Computed values

According to r2SCAN, Y$_{4}$ScN$_{5}$ (I4/m) has a ΔE$_{f}$ of -1.96 eV atom⁻¹.
At the r2SCAN level, Hf$_{2}$ZrAs (P4$_{2}$/n) shows an atomic volume of 20.2 Å^3/atom.
According to r²SCAN+rVV10, In$_{3}$Te$_{2}$ (R-3m) has an atomic volume of 30.1 Å^3/atom.
At the r2SCAN level, Nb4GaC3 (P63/mmc) shows a Wulff shape elongation of 1.1, a flatness of the Wulff construction of 1, a largest {hkl} Wulff area fraction of 36.7 %, a mean surface energy of the equilibrium morphology of 2.37 J m-2, a nanoparticle formation energy (size 5 nm) of -0.416 eV atom⁻¹ and a sphericity of the Wulff shape of 0.94.
According to r²SCAN+rVV10, KC$_{3}$O$_{4}$N$_{3}$ (C2/c) has a total magnetic moment per atom of 0.00 μB/atom.
At the RPBE level, the Ac$_{2}$TlGe$_{2}$ (110) surface (P4/mbm) (remark: on (110), next to Ac and Ge, at a higher saddle than the lowest, with the bond at 1.98 Å) shows a N$_{2}$ dissociation TS energy (RPBE) of 1.429 eV.
According to r²SCAN+rVV10, the PbZnO$_{3}$ (0001) surface (R-3) has a valence band maximum below the vacuum level of 7.02 eV.
At the r²SCAN+U level, ilmenite-type NiMnO$_{3}$ shows a Wulff shape elongation of 1, a flatness of the Wulff construction of 1.54, a largest {hkl} Wulff area fraction of 45 %, a mean surface energy of the equilibrium morphology of 1.41 J m-2, a nanoparticle formation energy (size 5 nm) of -1.544 eV atom⁻¹ and a sphericity of the Wulff shape of 0.90.
According to r2SCAN, the luzonite-type InGa$_{3}$N$_{4}$ (110) surface has a surface formation energy of 1.79 J m-2.
According to r2SCAN, the Ir$_{4}$AgB$_{3}$ (001) surface (Pmmm) has a surface formation energy of 1.43 J m-2.
At the r2SCAN level, the ZrGa$_{3}$ (100) surface (I4/mmm) shows a work function of 4.21 eV.
According to r2SCAN, Na$_{2}$AgP (Cmcm) has a mass density of 3.58 g/cc, an energy relative to competing phases of -58 meV atom⁻¹ and an E$_{coh}$ of 2.53 eV atom⁻¹.
According to r2SCAN, the Pd$_{4}$GeSb (001) surface (Pnma) has a work function of 4.66 eV.
At the PBEsol level, the CoNi$_{3}$Ge$_{4}$ (011) surface (Pm) (no spin) shows a surface formation energy of 1.60 J m-2.
According to r²SCAN+rVV10, Sc$_{5}$PTe$_{4}$ (R-3m) has a shear modulus G of 41 GPa and an elastic modulus (E) of 103 GPa.
According to r2SCAN, NbGeAs (P4/nmm) has a Wulff shape elongation of 1, a flatness of the Wulff construction of 1.298, a largest {hkl} Wulff area fraction of 47 %, a mean surface energy of the equilibrium morphology of 1.25 J m-2, a nanoparticle formation energy (size 5 nm) of -0.332 eV atom⁻¹ and a sphericity of the Wulff shape of 0.91.
According to r2SCAN, the HfSnO$_{4}$ (100) surface (Cmmm) has a surface formation energy of 1.22 J m-2.
According to PBEsol, the alpha-ThSi$_{2}$ (103) surface has a work function of 4.03 eV.
At the r²SCANh level, Mg$_{15}$PbC$_{8}$ (F-43m) shows a ΔE$_{f}$ of 0.34 eV atom⁻¹.
At the LDA level, the Zr$_{3}$GaO (132) surface (Cmcm) shows a work function of 3.82 eV.
At the evGW0 level, ZrSnO4 (P2/c) shows a computed E$_{g}$ of 5.92 eV.
According to HSE06, Sc3IrO6 (R-3) has a computed E$_{g}$ of 3.88 eV.
At the r2SCAN level, Ti2CoNi (P4/mmm) shows a ΔE$_{f}$ of -0.37 eV atom⁻¹.
According to r²SCAN+rVV10, the SrAg$_{2}$SiS$_{4}$ (100) surface (I-42m) has a valence band maximum below the vacuum level of 5.33 eV.
At the r2SCAN level, Y$_{5}$Sb$_{4}$Se (Immm) shows a shear modulus G of 43 GPa and an elastic modulus (E) of 105 GPa.
According to PBEsol, CuNbO$_{3}$ (C2/m) has an atomic volume of 13.8 Å^3/atom. When it is measured, the volume is 13.54 Å³/atom (diffraction).
According to r2SCAN, Re2B3 (P63/mmc) has a total magnetic moment per atom of 0.00 μB/atom.
At the r²SCAN+rVV10 level, Ca$_{3}$Mg$_{7}$Pd$_{4}$ (C2/m) shows a mass density of 3.92 g/cc, an energy relative to competing phases of 28 meV atom⁻¹, an E$_{coh}$ of 3.11 eV atom⁻¹ and an electronic DOS g(E$_{F}$) of 0.43 per eV per atom.
At the HSE06 level, Li$_{2}$GeS$_{3}$ (Cmc2$_{1}$) shows a computed E$_{g}$ of 3.51 eV.
According to r²SCAN+rVV10, EuBr3 (Cmcm) has a mass density of 5.51 g/cc, an energy relative to competing phases of 16 meV atom⁻¹, an E$_{coh}$ of 3.56 eV atom⁻¹ and an electronic DOS g(E$_{F}$) of 0.88 per eV per atom. In experiments on EuBr3 (Cmcm), the density is 5.4 g/cm³ (orthorhombic).
At the PBEsol level, the Y$_{15}$ScAu$_{16}$ (331) surface (Fm-3m) shows a surface formation energy of 1.21 J m-2.
According to PBEsol, the YZrBi (001) surface (I4/mmm) has a work function of 2.57 eV.